Calculated properties

Calculations on the zirconium vanadium ruthenium silicide Zr2VRu3Si3 (Amm2) (-4.5% uniaxial strain along [100]) with DFT-LDA (remark: doubtful) yield a maximum local spin moment of 0.153 μB.

With DFT (PBEsol), we obtain for ordered ScIn0.5Ga0.5O3 (P-3m1) a lowest q = 0 optical phonon frequency ν_opt (minus sign if imaginary) of 68.91 1/cm and an average ε∞ of 4.783.

Calculations on ordered In0.5Ga0.5Te (I222) (-4.5% biaxial strain in the (001) plane) with r2SCAN meta-GGA (remark: without LO-TO splitting) yield a maximum zone-center phonon frequency (no LO-TO splitting) of 216 1/cm.

With Stillinger-Weber (force field), we obtain for 15R-ZnS (R3m) (-3% biaxial strain in the (0001) plane) an average volume per atom of 19.3 Å3/atom. Experiment gives unstrained ZnS (15-layer polytype, R3m) a volume of 19.85 Å³/atom (diffraction).

Calculations on the potassium copper chloride KCuCl2 (P4/mmm) with DFT (PBE) yield a lowest q = 0 optical phonon frequency ν_opt (minus sign if imaginary) of -144.2 1/cm.

With DFT (PBEsol), we obtain for ordered K0.5Li0.5Se (P63/mmc) a theoretical direct gap Eg,dir of 0.886 eV.

With DFT (PBE), we obtain for the bismuth iron aluminum oxide Bi2FeAlO6 (R3) (-0.5% uniaxial strain along [0001]) (remark: not the ground state) a maximum local spin moment of 4.134 μB.

With r2SCAN meta-GGA, we obtain for intermetallic CaCdZn10 (P6/mmm) (+3.6% uniaxial strain along [11-20]) an average volume per atom of 16.8 Å3/atom.

Calculations on intermetallic FeRu3Zn2Pb2 (I4mm) with MACE-MPA-0 (machine-learned potential) yield an E_form of 0.35 eV/atom.

With BLYP, we obtain for tetragonal ZrO2 (at 8 GPa) (remark: without LO-TO splitting) a maximum zone-center phonon frequency (no LO-TO splitting) of 639 1/cm. In experiments on ZrO2 (tetragonal, P42/nmc) at ambient pressure, the highest zone-centre phonon is 648 cm⁻¹ (powder, Raman spectroscopy).

Calculations on the silver nickel vanadium oxide Ag2Ni3VO8 (Cc) with PBE+U yield an a-axis length of 6.340 Å, a unit cell dimension b of 10.56 Å, a lattice constant c of 9.298 Å and a β (conventional cell) of 90.30 degrees.

Calculations on LiZnPTe4 (I-4) with mBJ yield a theoretical direct gap Eg,dir of 1.441 eV.

Calculations on ceria (CeO2) with DFT (PBEsol) (remark: without LO-TO splitting) yield a maximum zone-center phonon frequency (no LO-TO splitting) of 435 1/cm. When it is measured, the highest zone-centre phonon is 465 cm⁻¹ (fluorite).

Calculations on Sb2SeTe2 (C2/m) (+0.5% biaxial strain in the (001) plane) with HSE03 yield a theoretical bandgap of 0.22 eV. Experiment gives unstrained Sb2SeTe2 (alloy, R-3m) a band gap of 0.42 eV (98 K, FTIR).

Calculations on ordered Sn0.5Ge0.25Si0.25O2 (Cmmm) (-1% uniaxial strain along [010]) with DFT (PBEsol) yield a longest Si bond length in the first coordination shell of 1.845 Å and a mean strain normal to the load axis of 0.089 %.

Calculations on the vanadium fluoride V2F (Fmmm) with DFT (PBE) yield an average volume per atom of 12.8 Å3/atom.

With r2SCAN meta-GGA, we obtain for β-Sn3N4 (P63/m) (started as P63/m) an a-axis length of 8.857 Å, a lattice constant c of 3.439 Å, a mass density of 5.859 g cm⁻³, an average nearest-neighbor distance ⟨dNN⟩ of 2.032 Å and a closest interatomic contact involving tin of 2.028 Å. In experiments on Sn3N4 (γ, spinel, Fd-3m), the density is 7.42 g/cm³.

Calculations on wurtzite HgTe (P63mc) (+0.75% biaxial strain in the (11-20) plane) with DFT (PBE) yield a theoretical bandgap of 0.00 eV. Measurements on unstrained HgTe (phase not stated) find a band gap of 0.0 eV (zero-gap material).

With PBE+U, we obtain for the sodium cadmium iron fluoride Na2CdFeF7 (Imma) an E_form of -2.73 eV/atom.

Calculations on rhombohedral Al4C3 (+1.5% biaxial strain in the (0001) plane) with HSE06 hybrid DFT yield a theoretical bandgap of 2.19 eV. Experiment gives unstrained Al4C3 (R-3m) a band gap of 3.0 eV (approximate value).

Calculations on the vanadium tungsten niobium sulfide VW2NbS8 (P3m1) (+2.25% biaxial strain in the (0001) plane) with DFT (PBE) yield a net spin moment of 0.06 μ_B/atom.

With SevenNet-0 (machine-learned potential), we obtain for the lead titanium zirconium oxide PbTi2ZrO6 (R32) an E_form of -2.54 eV/atom.

With DFT (PBE), we obtain for the strontium tin sulfide SrSnS3 (Pnma) an average volume per atom of 24.5 Å3/atom.

With BLYP, we obtain for LiCa3MgB3N6 (R-3m) an average volume per atom of 12.7 Å3/atom.

With GW (G0W0@PBE), we obtain for ordered In0.5Ga0.5P0.5As0.5 (P3m1) a theoretical direct gap Eg,dir of 0.815 eV.

With rigid-ion Morse (force field), we obtain for the magnesium nickel oxide MgNi2O3 (P-3m1) (-2% biaxial strain in the (0001) plane) a strain energy of 9.133 meV atom⁻¹ and a ⟨σ∥⟩ (tension positive) of -8.126 GPa.

Calculations on ordered Sc0.4Ga0.4Al0.2N (C2/m) with r2SCAN meta-GGA yield an E_form of -1.20 eV/atom.

Calculations on telluronevskite (Bi3TeSe2) (P-3m1) with PBE+D3(BJ) yield an a-axis length of 4.298 Å, a lattice constant c of 22.92 Å, a mass density of 8.266 g cm⁻³ and an average nearest-neighbor distance ⟨dNN⟩ of 2.973 Å. In the lab, it shows a = 4.264, c = 23.25 Å (telluronevskite).

Calculations on CuPt-ordered InSb0.5As0.5 (+2.4% biaxial strain in the (0001) plane) with DFT (PBE) (remark: doubtful: the gap is so narrow that the bands may be crossed or inverted) yield a theoretical direct gap Eg,dir of 0.048 eV. As measured, InSb0.5As0.5 (alloy, zinc blende, F-43m) has a band gap of 0.11 eV (film, 5 K, magneto-infrared transmission).

With DFT (PBEsol), we obtain for intermetallic Li4NiHg2Sn (R3m) a lowest q = 0 optical phonon frequency ν_opt (minus sign if imaginary) of 51.98 1/cm.

Calculations on ordered Ge0.5Si2.5N4 (Pm) with HSE06+D3(BJ) yield a theoretical bandgap of 5.66 eV.

Calculations on intermetallic NiCu3 (Cmmm) (-1.2% biaxial strain in the (100) plane) with DFT (PBE) yield an average volume per atom of 11.6 Å3/atom.